First-principles data

Q: What does PET-OMat-S (machine-learned potential) give for L12 MnNi3 [Pm-3m]?
A: The volume is 11.2 Å³/atom.
Experimentally, MnNi3 (Pm-3m) has a volume of 11.60 Å³/atom (diffraction).

Task: estimate the hybrid DFT (HSE06) result for Ca2Cd2P3 [C2/m].
Answer: volume 22.4 Å³/atom

Q: What does PET-OMat-S (machine-learned potential) give for ordered RbCl0.8I0.2 [C2/m]?
A: The volume is 40.4 Å³/atom.

Q: What does rev-vdW-DF2 give for GeSSe [P21/c]?
A: The volume is 25.9 Å³/atom.

Q: What does MACE-MPA-0 (machine-learned potential) give for LuSeO3Cl [Pnma]?
A: The volume is 18.3 Å³/atom.

Q: What does MACE-MPA-0 (machine-learned potential) give for LaCuCoP2 [I-4m2] (remark: doubtful: it relaxed to a cell whose proportions differ from the given one's by over 8%)?
A: The volume is 16.4 Å³/atom.

Task: estimate the CHGNet 0.3.0 (machine-learned potential) result for Ag9Cu [P4/mmm].
Answer: volume 17.4 Å³/atom

Q: What does DFT (r2SCAN) give for Co2Pd3 [R-3m]?
A: The volume is 13.5 Å³/atom.

Task: estimate the DFT (r2SCAN) result for RaGaAs [P3m1].
Answer: volume 30.6 Å³/atom

Q: What does DFT-PBEsol give for HfTi3V6Mo4 [Cm]?
A: The volume is 14.7 Å³/atom.

Task: estimate the rev-vdW-DF2 result for ordered WSTe0.75Se0.25 [Cm].
Answer: volume 20.9 Å³/atom

Task: estimate the DFT (r2SCAN) result for ordered Hf0.5Ti0.5TaGe [I4mm].
Answer: volume 17.7 Å³/atom